formula & symmetry & system & functional & remark & result & expt. \\
\hline
Zn$_{2}$GeSe$_{2}$S$_{2}$ & Fmm2 & 1 + 1 superlattice & PBE+D3+U & doubtful & mean electron effective mass 0.61 m_e & - \\
titanium aluminide (TiAl) & P4/mmm & 3 + 3 superlattice & PET-OMAD-S (machine-learned potential) & - & volume 16.3 Å³/atom & - \\
In2IBr & C2/m & 2 + 2 superlattice & PET-OMat-S+D3(BJ) (machine-learned potential) & - & shear modulus (Hill average) 7.97 GPa; Young's modulus (Hill average) 20.84 GPa; Poisson's ratio (Hill average) 0.307; longitudinal speed of sound in a polycrystal 2.309 km/s; transverse speed of sound in a polycrystal 1.217 km/s; elastic Debye temperature 125.5 K & - \\
FeRuCo2Ni2 & Pc & 2 + 2 superlattice & MACE-MPA-0 (machine-learned potential) & - & volume 11.7 Å³/atom & - \\
MnCdAsI & P3m1 & - & MACE-MPA-0 (machine-learned potential) & - & volume 26.3 Å³/atom & - \\
FeRuTaSc & P4mm & - & r2SCAN meta-GGA & - & density of states within about 0.4 eV of the Fermi level 0.344 states/eV per atom & - \\
gallium selenide (GaSe) & - & 2D slab & PBEsol+D3(BJ) & - & electron affinity 3.86 eV & - \\
Sc$_{2}$YLaO$_{6}$ & P$\bar{3}$m1 & 1 + 1 superlattice & DFT-LDA & - & hole mass (harmonic mean over directions) 1.602 m_e & - \\
MoNiCuIr & Pmmm & - & DFT (PBEsol) & - & volume 12.8 Å³/atom & - \\
GeSb$_{2}$Se$_{4}$ & - & 2D slab, two layers, turned 180°, Se over a deeper Se & rev-vdW-DF2 & doubtful & work function 4.68 eV & - \\
GaCBr & - & 2D slab, two layers, parallel, Br over C & PBE+D3(BJ) & doubtful & density of states within about 0.2 eV of the Fermi level 0.135 states/eV per atom & - \\
2H-gallium antimonide & - & - & SCAN & doubtful: it includes the strain energy of another functional's geometry & formation energy -0.14 eV/atom & GaSb (F-43m): formation enthalpy = -41.86 kJ/mol (298 K) \\
TaZrN$_{2}$ & C2/m & - & PET-OMAD-S (machine-learned potential) & - & volume 11.0 Å³/atom & - \\
MnPb$_{2}$Se$_{2}$Te & P3m1 & - & DFT (PBEsol) & - & lattice constant a 4.190 Å; lattice constant c 10.48 Å; density 7.866 g/cm³; mean distance to the nearest neighbour 2.900 Å; mean distance from Mn to its 6 nearest neighbours 2.813 Å & - \\
ordered Ga$_{1.5}$Al$_{0.5}$NP & Cm & - & MACE-MPA-0 (machine-learned potential) & - & volume 15.7 Å³/atom & - \\
In3AlPNSb2 & Pmm2 & 2 + 2 superlattice & DFT (PBEsol) & - & formation energy 0.04 eV/atom & - \\
ordered InMg$_{0.5}$Zn$_{0.5}$SiN$_{3}$ & P1 & 2 + 2 superlattice & DFT (PBEsol) & doubtful & hole mass (harmonic mean over directions) 2.091 m_e & - \\
ordered InTe$_{0.5}$Se$_{0.5}$ & - & 2D slab & HSE06 hybrid DFT & - & theoretical smallest direct gap 1.915 eV & - \\
NbScSi$_{2}$ & Pmn2$_{1}$ & - & PET-OMAD-S (machine-learned potential) & - & formation energy -0.81 eV/atom & - \\
ScSbSeTe$_{2}$ & - & 2D slab, two layers, turned 180°, Se over Sc & PBE+D3(BJ) & doubtful & ionization energy 5.63 eV & - \\
nickel selenide (NiSe) & R3m & - & r2SCAN meta-GGA & - & volume 15.8 Å³/atom & NiSe (P63/mmc): volume = 15.55 Å³/atom (diffraction) \\
molybdenum ditelluride (MoTe$_{2}$) & - & 2D slab, two layers, parallel, Te over a hollow & rev-vdW-DF2 & - & lattice constant a 3.549 Å; mean distance to the nearest neighbour 2.737 Å; height between the outermost atoms 10.71 Å; spacing of the two layers' centres 7.083 Å & - \\
yttrium tantalate (YTaO$_{4}$) & I$\bar{4}$m2 & - & DFT (PBE) & doubtful & hole mass (harmonic mean over directions) 2.916 m_e & - \\
MoTiSe$_{2}$S$_{2}$ & P$\bar{6}$m2 & 2 + 2 superlattice & DFT-LDA & - & theoretical band gap 0.00 eV & - \\
PtPdGeSi & Pm & 1 + 1 superlattice & DFT (PBEsol) & doubtful: it includes the strain energy of another functional's geometry & formation energy -0.55 eV/atom & - \\
Pb4C2SnGe & P3m1 & 1 + 1 superlattice & DFT (PBE) & - & volume 26.1 Å³/atom & - \\
ScLi & P4/mmm & 1 + 1 superlattice & r2SCAN meta-GGA & - & volume 22.3 Å³/atom & - \\
ordered Si$_{0.5}$Ge$_{0.5}$ & I$\bar{4}$m2 & 3 + 3 superlattice & GFN1-xTB (tight binding) & - & volume 23.1 Å³/atom & - \\
manganese arsenide (MnAs) & Pnma & - & DFT (PBEsol) & - & formation energy -0.33 eV/atom & MnAs (P63/mmc): formation enthalpy = -59.9 kJ/mol (powder) \\
SnKP & P6$_{3}$mc & - & DFT-LDA & doubtful: it includes the strain energy of another functional's geometry & formation energy -0.38 eV/atom & - \\
cadmium chloride (CdCl$_{2}$) & - & 2D slab & PBE+D3(BJ) & - & formation energy -1.17 eV/atom & - \\
HfSTe & - & sheet, two layers, parallel, Te over S & PBE+D3(BJ) & doubtful & work function 4.81 eV & - \\